According to r2SCAN+rVV10, monoclinic HgCN5H2 in P21/c has a V/N of 11.8 Å³/atom. Measurements on it find a volume of 12.14 Å³/atom (298 K, diffraction). At the DFT (r2SCAN) level, TaIr in Pmma shows a shear modulus μ of 95 GPa and an E of 256 GPa. At the DFT (r2SCAN) level, tetragonal Cs4K2Au in I4/mmm shows a net magnetic moment μ of 0.00 Bohr magnetons per atom. At the DFT (PBEsol) level, the (041) facet of orthorhombic NbMoB in Cmcm shows a surface formation energy of 3.44 J/m².